Calculated properties

At the DFT-PBEsol level, beta-silicon nitride (-0.75% biaxial strain in the (10-10) plane) shows a lattice parameter c of 2.889 Å, a volumetric mass density of 3.207 g/cm³, a mean nearest-neighbor separation of 1.731 Å, a smallest first-neighbour distance of silicon of 1.729 Å, a longest Si bond length in the first coordination shell of 1.741 Å and a relative change in the (10-10) interplanar spacing of 0.557 %. Measurements on unstrained Si3N4 (β (hP14), P63/m) find a = 7.608, c = 2.911 Å. Measurements on unstrained Si3N4 (β, P63/m) find a density of 3.1 g/cm³ (ceramic, hot-pressed).

According to DFT-PBEsol, Sr3HfTiO7 (I4mm) (+2.4% uniaxial strain along [100]) has a lattice parameter c of 20.33 Å, a volumetric mass density of 5.998 g/cm³, a mean nearest-neighbor separation of 2.123 Å, a smallest first-neighbour distance of titanium of 1.905 Å, a longest Ti bond length in the first coordination shell of 2.052 Å and an average strain perpendicular to the loading direction of -0.463 %.

According to DFT-PBEsol, La5Sn3 intermetallic (P6_3/mcm) (+3% biaxial strain in the (10-10) plane) has a lattice parameter c of 7.015 Å, a volumetric mass density of 6.405 g/cm³, a mean nearest-neighbor separation of 3.265 Å, a smallest first-neighbour distance of tin of 3.198 Å, a longest Sn bond length in the first coordination shell of 4.127 Å and a relative change in the (10-10) interplanar spacing of -2.149 %.

At the DFT-PBEsol level, strontium zirconium tin oxide (Sr2ZrSnO6) (I4/m) (-0.75% biaxial strain in the (100) plane) shows a lattice parameter c of 8.196 Å, a volumetric mass density of 5.968 g/cm³, a mean nearest-neighbor separation of 2.159 Å, a smallest first-neighbour distance of zirconium of 2.057 Å, a longest Zr bond length in the first coordination shell of 2.078 Å and a relative change in the (100) interplanar spacing of 0.599 %.

At the DFT-PBEsol level, As2 Ba2 O2 Zn3 (I4/mmm) (-1.5% biaxial strain in the (100) plane) shows a lattice parameter c of 19.23 Å, a volumetric mass density of 6.575 g/cm³, a mean nearest-neighbor separation of 2.407 Å, a smallest first-neighbour distance of oxygen of 2.044 Å, a longest O bond length in the first coordination shell of 2.097 Å and a relative change in the (100) interplanar spacing of 1.066 %. As measured, unstrained As2 Ba2 O2 Zn3 (I4/mmm) has c = 19.713 Å.

At the DFT-PBEsol level, rubidium copper manganese sulfide (RbCuMnS2) (I-4m2) (-1% biaxial strain in the (100) plane) shows a lattice parameter c of 13.29 Å, a volumetric mass density of 4.479 g/cm³, a mean nearest-neighbor separation of 2.553 Å, a smallest first-neighbour distance of copper of 2.346 Å, a longest Cu bond length in the first coordination shell of 2.357 Å and a relative change in the (100) interplanar spacing of 0.482 %.

At the DFT-PBE level, strontium calcium iron oxide (SrCaFe2O6) (P4/mmm) (+1.5% biaxial strain in the (100) plane) shows a lattice parameter c of 7.740 Å, a volumetric mass density of 4.918 g/cm³, a mean nearest-neighbor separation of 2.066 Å, a smallest first-neighbour distance of calcium of 2.659 Å, a longest Ca bond length in the first coordination shell of 2.707 Å and a relative change in the (100) interplanar spacing of -1.206 %.

At the DFT-PBEsol level, rutile tin dioxide (-1% uniaxial strain along [100]) shows a lattice parameter c of 3.220 Å, a volumetric mass density of 6.846 g/cm³, a mean nearest-neighbor separation of 2.064 Å, a smallest first-neighbour distance of oxygen of 2.064 Å, a longest O bond length in the first coordination shell of 2.073 Å and an average strain perpendicular to the loading direction of 0.383 %. Experimentally, unstrained SnO2 (P42/mnm) has a density of 6.95 g/cm³ (298 K). Experimentally, unstrained SnO2 (rutile, P42/mnm) has a = 4.737, c = 3.186 Å (298 K).

At the DFT-PBE level, Al1 As1 Ga3 Sb3 (P3m1) (-1% biaxial strain in the (10-10) plane) shows a lattice parameter c of 14.06 Å, a volumetric mass density of 4.993 g/cm³, a mean nearest-neighbor separation of 2.601 Å, a smallest first-neighbour distance of antimony of 2.648 Å, a longest Sb bond length in the first coordination shell of 2.685 Å and a relative change in the (10-10) interplanar spacing of 0.604 %.

At the DFT-r2SCAN level, α-NbPd3 (-2.4% biaxial strain in the (100) plane) shows a lattice parameter c of 7.836 Å, a volumetric mass density of 11.39 g/cm³, a mean nearest-neighbor separation of 2.728 Å, a smallest first-neighbour distance of palladium of 2.722 Å, a longest Pd bond length in the first coordination shell of 2.818 Å and a relative change in the (100) interplanar spacing of 3.006 %. Measurements on unstrained NbPd3 (I4/mmm) find a = 3.895, c = 7.913 Å (diffraction).

According to DFT-PBE, TiMoGe (R3m) (remark: doubtful) has a lattice parameter c of 10.49 Å.

At the DFT-PBEsol level, IrPtCoAl3 intermetallic (P4mm) (-1.6% uniaxial strain along [100]) shows a lattice parameter c of 9.634 Å, a volumetric mass density of 11.25 g/cm³, a mean nearest-neighbor separation of 2.536 Å, a smallest first-neighbour distance of iridium of 2.579 Å, a longest Ir bond length in the first coordination shell of 3.061 Å and an average strain perpendicular to the loading direction of 0.558 %.

At the DFT-PBE level, strontium titanium tin oxide (Sr3Ti2SnO9) (P4/mmm) (-1.2% uniaxial strain along [100]) shows a lattice parameter c of 12.01 Å, a volumetric mass density of 5.404 g/cm³, a mean nearest-neighbor separation of 2.134 Å, a smallest first-neighbour distance of oxygen of 1.947 Å, a longest O bond length in the first coordination shell of 2.098 Å and an average strain perpendicular to the loading direction of 0.285 %.

According to DFT-r2SCAN, Ge3SiO8 (R-3) (-2% biaxial strain in the (10-10) plane) has a lattice parameter c of 7.985 Å, a volumetric mass density of 6.410 g/cm³, a mean nearest-neighbor separation of 1.829 Å, a smallest first-neighbour distance of germanium of 1.860 Å, a longest Ge bond length in the first coordination shell of 1.952 Å and a relative change in the (10-10) interplanar spacing of 1.237 %.

At the DFT-PBEsol level, niobium phosphide (NbP) (I4_1md) (-0.8% biaxial strain in the (100) plane) shows a lattice parameter c of 11.20 Å, a volumetric mass density of 6.678 g/cm³, a mean nearest-neighbor separation of 2.510 Å, a smallest first-neighbour distance of niobium of 2.506 Å, a longest Nb bond length in the first coordination shell of 2.519 Å and a relative change in the (100) interplanar spacing of 0.692 %. In experiments on unstrained NbP (tetragonal, I41md), the density is 6.5 g/cm³ (298 K). In experiments on unstrained NbP (β, NbAs type, I41md), a = 3.334, c = 11.378 Å.

According to DFT-PBEsol, Cd2 S3 Te2 Zn3 (R3m) (+0.5% biaxial strain in the (11-20) plane) has a lattice parameter c of 51.34 Å, a volumetric mass density of 5.155 g/cm³, a mean nearest-neighbor separation of 2.439 Å, a smallest first-neighbour distance of cadmium of 2.500 Å, a longest Cd bond length in the first coordination shell of 2.800 Å and a relative change in the (11-20) interplanar spacing of -0.543 %.